Computed values

According to r2SCAN, S$_\text{Te}$ (site 2 of 4) in trigonal GeBi$_4$Te$_7$ in P$\bar{3}$m1, No. 164 (1 in 21) (remark: doubtful: it includes the strain energy of another functional's geometry) has a substitution energy E$_{sub}$ of -0.03 eV.
According to HISS, the (001) surface of Pd2Au2Al in I4/mmm (9.0 Å film) (remark: doubtful: it includes the strain energy of another functional's geometry) has a surface formation energy of 0.96 J/m2.
According to rev-vdW-DF2, the (001) surface of Hf2Nb2C3 in C2/m (10.7 Å film) has an electronic density of states near the Fermi level (within about 0.2 eV) of 0.605 states/eV per atom.
According to SCAN+rVV10, 4Hb-TaSe$_2$ has an electronic density of states near the Fermi level (within about 0.4 eV) of 0.528 states/eV per atom.
At the SCAN level, the (100) surface of AlSiP3 in Pnma (5.9 Å film) (remark: doubtful: it includes the strain energy of another functional's geometry) shows a surface formation energy of 0.59 J/m2.
At the PBEsol+D3 level, the (110) cubic SrAuP surface in P2$_1$3, No. 198 (9.3 Å film) (remark: doubtful: it includes the strain energy of another functional's geometry) shows a surface formation energy of 1.00 J/m2.
According to r2SCAN, the neutral Mg_Sn defect in MgGaSnN3 in Cc, #9 (periodic cell with 36 atoms) (remark: doubtful: the moment doesn't fit the electron count, so bands are partly filled on this k-mesh) has a total magnetization of the cell of 1.887 μ_B and a largest on-site spin moment of 0.582 μ_B.
At the r2SCAN level, Cd substituting for Ga (site 1 of 4) in InGa4NAs4 in R3m (1 in 16) shows a lattice constant a of 3.919 Å, a lattice parameter c of 48.31 Å, an average nearest-neighbor distance at the 4-coordinate dopant site of 2.551 Å and a change in average atomic volume of 1.025 %.
At the PET-OMat-S (machine-learned potential) level, rhombohedral Sc$_2$AsSb in R$\bar{3}$m, No. 166 shows an E$_{form}$ of -1.14 eV per atom.
According to r2SCAN, Sr2Ag4In3Al in P-4m2 has an electronic density of states near the Fermi level (within about 0.4 eV) of 0.474 states/eV per atom.
According to r2SCAN+D3(BJ)-ATM+SOC, the (10$\bar{1}$0) trigonal PtCu$_2$ surface in P$\bar{3}$m1, No. 164 (4.6 Å film) has an electron work function of 5.09 eV.
At the BEEF-vdW level, tetragonal NbCr$_2$ in I4$_1$/amd, No. 141 shows a theoretical band gap of 0.00 eV.
Measurements on undoped SiC (4H, P63mc) find a band gap of 3.26 eV (below 5 K). At the GW (G₀W₀@r2SCAN) level, S substituting for C (site 1 of 2) in 4H-SiC in P63mc (1 in 16) shows a theoretical largest gap near E$_F$ of 1.009 eV and a theoretical HOMO-LUMO energy gap ΔE$_{HL}$ of 1.009 eV.
At the SCAN level, Ta$_\text{Pd}$ in pyrite-type PdSe$_2$ (1 in 8) (remark: doubtful: it includes the strain energy of another functional's geometry) shows a substitution energy E$_{sub}$ of -0.30 eV.
According to LDA, the (010) monoclinic La$_3$Ni$_4$Ga$_2$ surface in C2/m, No. 12 (8.4 Å film) (remark: doubtful: it includes the strain energy of another functional's geometry) has a surface formation energy of 1.45 J/m2.
According to HSE06, the (100) orthorhombic Mg$_3$Y$_2$Co$_2$ surface in Cmmm, No. 65 (5.6 Å film) has an electron work function of 3.51 eV.
According to PBEsol, Ag$_\text{Sc}$ in cubic Sc$_4$C$_3$ in I$\bar{4}$3d, No. 220 (1 in 16) has a substitution energy E$_{sub}$ of 3.72 eV.
At the MACE-MPA-0 (machine-learned potential) level, monoclinic Mg$_5$HfAu$_6$ in C2/m, No. 12 (remark: without LO-TO splitting) shows a highest Γ-point phonon frequency of 237 cm⁻¹.
According to r2SCAN, Ca$_\text{Rh}^{0}$ in cubic CaRh$_3$O$_4$ in Pm$\bar{3}$n, No. 223 (32-atom cell, from the pure elements) has an E$_f$ of -2.77 eV.
At the vdW-DF2 level, monoclinic MgZnSiGeO$_6$ in Cm, No. 8 shows an average volume per atom of 9.6 Å3/atom.
At the HSE06 level, Se$_\text{S}$ in rhombohedral Pd$_3$In$_2$S$_2$ in R$\bar{3}$m, No. 166 (1 in 8) shows a substitution energy E$_{sub}$ of 0.06 eV.
According to r2SCAN+SOC, a neutral Hf-on-Ta antisite (site 5 of 5) in HfTa7C8 in P2/m (32-atom cell) has an electronic density of states near the Fermi level (within about 0.4 eV) of 0.281 states/eV per atom.
According to HSE06, Ga2Al2N3P in R3m has a theoretical band gap of 0.00 eV.
At the r2SCAN+D3(BJ) level, Sb substituting for Ag in AgNCO in P21/m (1 in 8) shows a total magnetization of the cell of 2 μ_B and a largest on-site spin moment of 0.479 μ_B.
According to PBEsol, RuOsTe2Se2 in C2 has an E$_{form}$ of -0.23 eV per atom.
At the mBEEF level, Lu$_\text{Sn}$ (10-fold site) in hexagonal Pt$_2$Sn$_3$ in P6$_3$/mmc, No. 194 (16.7% Lu) shows an electronic density of states near the Fermi level (within about 0.4 eV) of 0.269 states/eV per atom.
Experimentally, NbCo2Al (Fm-3m) has an ordered moment of 0.67 μB (for Co). According to HSEsol, Heusler NbCo$_2$Al in Fm$\bar{3}$m, No. 225 has an electronic density of states near the Fermi level (within about 0.4 eV) of 0.214 states/eV per atom, a spin polarization ratio near the Fermi energy of 46.98 % and a largest on-site spin moment of 1.363 μ_B.
At the r2SCAN level, Ba3GeO in I4/mcm (remark: doubtful: the gap is so narrow that the bands may be inverted) shows a conduction-band effective mass of 0.13 m_0.
According to rev-vdW-DF2, V$_\text{Ta}^{0}$ (site 1 of 2) in trigonal Hf$_3$Ta$_2$S$_5$Se$_5$ in P3m1, No. 156 (45-atom cell) has an electronic density of states near the Fermi level (within about 0.4 eV) of 0.251 states/eV per atom.
According to LDA, the (110) monoclinic Nb$_5$V surface in C2/m, No. 12 (6.1 Å film) has an electronic density of states near the Fermi level (within about 0.2 eV) of 1.348 states/eV per atom.
At the r2SCAN+D3(BJ) level, Sb2Se5 in C2/m shows an average volume per atom of 32.6 Å3/atom.
At the r2SCAN level, the (100) surface of PtAu3In2 in C2/m (6.3 Å film) shows a surface formation energy of 0.92 J/m2.